[SOGGA] NaCuFeTeSe [No. 156] (remark: doubtful: it includes the strain energy of another functional's geometry): E_form = -0.24 eV atom⁻¹
[PBEsol] Y₂InGa₂As₅ [No. 107]: E_form = -0.57 eV atom⁻¹
[HSE06] Mg₂Ge₂Sb₃P [No. 5]: computed minimum direct band gap = 1.168 eV, mh* (harmonic average over directions) = 0.175 mₑ
[PBEsol] Pb3Sn2ZnS6 [C2/m]: mass per unit volume = 6.585 g/cm3, avg. NN distance rNN = 2.673 Å, a-axis lattice constant = 17.83 Å, lattice parameter b = 4.080 Å, length of lattice vector c = 8.153 Å, β (conventional cell) = 108.3 deg
[HSE06] ZnS [No. 186]: computed bandgap = 3.31 eV [measured: ZnS (phase not stated): band gap = 3.6 eV (bulk)]
[PBEsol] Hf₃NbRu₃Co [No. 38], in the Ti₃NbRu₃Co lattice: electronic density of states near the Fermi level (within about 0.2 eV) = 0.695 states/eV per atom
[M06-SX] Cs₂Cu₂Cd₂Se₃S [No. 8]: computed minimum direct band gap = 3.478 eV
[r2SCAN] Nb₆AlSn [No. 200]: a-axis lattice constant = 5.241 Å, mass per unit volume = 8.111 g/cm3, avg. NN distance rNN = 2.629 Å
[HSE12s] As₄Se₅ [No. 11]: computed minimum direct band gap = 2.283 eV
[HSE06+D3] CSe₂ [No. 136], under an applied pressure of 1 GPa: ΔV/V = -18.31 %
[optB88-vdW] Ba₃BiAs₄ [No. 71] (remark: doubtful): electronic density of states near the Fermi level (within about 0.2 eV) = 0.385 states/eV per atom
[PBEsol] ST12 Si: volume per atom = 17.9 Å³ per atom [measured: Si (Fd-3m): volume = 20.02 Å³/atom (diffraction)]
[LDA] famatinite-type In₀.₇₅Ga₀.₂₅As: E_form = -0.23 eV atom⁻¹
[EAM (force field)] MoAl₂ [No. 181]: lowest zone-center optical phonon frequency (negative if imaginary) = -86.10 1/cm
[LDA] BaAg2Si [P63/mmc] (remark: doubtful: it includes the strain energy of another functional's geometry): E_form = -0.20 eV atom⁻¹
[PBEsol] LiTaS₃ [No. 62]: volume per atom = 18.2 Å³ per atom